Crystal  Symmetry  System  expt.  Functional  V/N [Å³ per atom]
WMoSe2S2  #156  4/4 superlattice  -  GFN1-xTB (tight binding)  18.2
Co4AgAuZn2  #10  1/1 superlattice  -  DFT-LDA  12.3
Co2AgPd  #187  3/3 superlattice  -  DFT (PBE)  14.0
ZrHf2PdSi4  Pm  -  -  DFT (PBEsol)  16.5
NiRuGeSi  #1  2/2 superlattice  -  MACE-MPA-0 (machine-learned potential)  12.9
TiSi2C3  P63mc  -  -  TPSS  11.3
In2AlGaSb4  #6  1/1 superlattice  -  DFT (PBEsol)  31.8
PbHgSTe  #156  -  -  r2SCAN meta-GGA  35.0
Mn6AgZnCN  #123  2/2 superlattice  -  PET-OMat-S (machine-learned potential)  11.8
Re3Ga  #139  -  -  r2SCAN meta-GGA  14.6
wurtzite InP  -  -  InP (F-43m): volume 25.03 Å³/atom (diffraction)  GFN1-xTB (tight binding)  26.7
Mg2ZnCdO4  #115  2/2 superlattice  -  DFT (PBEsol)  12.8